[PBE0] In6As5N (P31m): calculated Eg (direct) = 0.634 eV
[PBEsol] CsAuH3 (I4/mmm): c33 = 24.35 GPa, c44 = 9.82 GPa, Poisson's ratio (Voigt–Reuss–Hill average) = 0.279, vL (polycrystal) = 2.024 km s⁻¹, transverse acoustic velocity vT in polycrystalline form = 1.120 km s⁻¹, Debye temperature derived from elastic moduli = 143.5 K
[HSE12] RbCrTeS (Cm): calculated bandgap = 1.62 eV
[PBEsol] Sc6P3TeSe2 (C2/m): DOS near EF (about ±0.4 eV) = 0.395 states/eV per atom
[PET-OMAD-S (machine-learned potential)] Pt2RhAuZn2 (I4/mmm): Hill shear modulus = 51.98 GPa, Young's modulus (Voigt–Reuss–Hill average) = 143.2 GPa, highest zone-center phonon frequency of the computed cell = 225.9 cm⁻¹, enthalpy of mixing ΔH_mix from the P4/mmm end members Pt3AuZn2 and Rh3AuZn2 = -1.171 meV atom⁻¹, Poisson's ratio (Voigt–Reuss–Hill average) = 0.378, vL (polycrystal) = 4.085 km s⁻¹
[HSE06] HgGa4Sb4Te (R3m): cell volume per atom = 30.1 Å³ per atom
[HSE06] ordered In0.5Ga0.5P (Cmmm): calculated bandgap = 1.80 eV; vs experiment: In0.5Ga0.5P (phase not stated): band gap = 1.83 eV (p-type)
[HSE06] Zr3TiN (Pm-3m): wavenumber of the lowest-lying optical phonon at the Brillouin zone centre (negative if imaginary) = 135.0 cm⁻¹
[MS-B86bl] ordered Hf1.5Zr0.5InC (P3m1): DOS near EF (about ±0.2 eV) = 0.254 states/eV per atom
[PBEsol] KLaIn2I6 (R3): calculated bandgap = 2.06 eV
[r2SCAN] NbNiSn (F-43m), at 3 gigapascals: cell volume per atom = 17.4 Å³ per atom
[TPSS] zircon-type scandium vanadate: calculated Eg (direct) = 2.697 eV; vs experiment: optical gap = 3.49 eV (77 K, lowest band of the luminescence excitation spectrum)
[SevenNet-l3i5 (machine-learned potential)] YNi2Ge (R-3m): c44 = 33.06 GPa, Poisson's ratio (Voigt–Reuss–Hill average) = 0.317, vL (polycrystal) = 4.942 km s⁻¹, transverse acoustic velocity vT in polycrystalline form = 2.558 km s⁻¹, Debye temperature derived from elastic moduli = 333.1 K
[r2SCAN] InScMo2O8 (P-3m1): enthalpy of formation = -2.35 eV atom⁻¹
[r2SCAN] CsRbLiInH6 (P3m1), +1.6% biaxial strain in the (0001) plane: wavenumber of the lowest-lying optical phonon at the Brillouin zone centre (negative if imaginary) = 42.09 cm⁻¹, mean clamped-ion dielectric constant = 3.233, directionally averaged long-wavelength refractive index = 1.798, optical birefringence (extraordinary minus ordinary) = 0.057
[MN15-L] ordered CdSnS0.5Se1.5 (Pmm2) (remark: doubtful: so small a gap may close between the k-points): calculated bandgap = 0.04 eV